First-principles data

According to PBEsol+SOC, CrV2ZnN (space group P4/mmm) (fixed CrFe2ZnN cell) has a net magnetic moment μ of 0.0 μB per atom.

According to HSE, Co4Al3Ge (space group P4/mmm) (at 10 GPa) has a net magnetic moment μ of 0.2 μB per atom.

At the SevenNet-l3i5 (machine-learned potential) level, Ta8Co (space group I4/mmm) shows a C44 of 39.22 GPa, a ν_VRH of 0.410, a polycrystalline longitudinal elastic wave velocity vl of 4.017 km s⁻¹, a vt (polycrystal) of 1.569 km s⁻¹ and a Debye temperature from elastic wave velocities of 204.3 K.

At the MACE-MPA-0 (machine-learned potential) level, HfTa4C4P (space group I4/mmm) shows a minimum optical phonon frequency ω_min at the Γ point (imaginary modes negative) of 68.37 cm^-1.

According to GGA-PBEsol, In3Ga3PSb5 (space group Pmm2) (under biaxial strain of -3.6% in the (001) plane, other dimensions fixed) (remark: doubtful) has a strain energy Es of 32.89 meV/atom.

At the r²SCAN level, hübnerite (MnWO4) shows a net magnetic moment μ of 0.8 μB per atom.

According to r²SCAN, kyanite (Al2SiO5) (space group P-1) (under biaxial strain of +2% in the (001) plane, other dimensions fixed) (remark: doubtful: a label or description may not fit the structure that was computed) has a direction-averaged hole mass mh (harmonic mean) of 2.719 m0, a strain energy Es of 9.402 meV/atom and a mean biaxial stress (tension positive) of 8.362 GPa.

At the LAK level, RuPd2NiSi4 (space group Pm) (remark: doubtful: it includes the strain energy of another functional's geometry) shows a heat of formation of -0.4 eV atom⁻¹.

At the PBEsol+SOC level, VAu3 (space group Pm-3m) (uudd state) shows a DOS within ~0.4 eV of EF of 1.234 states/eV per atom, a highest spin magnetic moment among all atomic sites of 2.378 μ_B, a maximum absolute m_orb over all atomic sites of 0.021 μ_B and a ΔE vs. the state converged from a ferromagnetic initial guess of 144.4 meV per V atom.

At the r²SCAN level, NpOs2Si2 (space group I4/mmm) (remark: doubtful) shows a compression modulus of 174 GPa.

According to MACE-MPA-0 (machine-learned potential), InGa5P2Sb4 (space group P3m1) has a polycrystalline shear modulus in the Voigt-Reuss-Hill approximation of 24.69 GPa, a Hill-averaged Young's modulus of 64.10 GPa, a C11 of 83.66 GPa, a C12 of 36.73 GPa, a C13 of 31.98 GPa and a C33 of 109.2 GPa.

Measurements on MgY (Pm-3m) find a formation enthalpy of -25.2 kJ/mol (powder). According to r²SCAN, B2 MgY has a heat of formation of -0.1 eV atom⁻¹.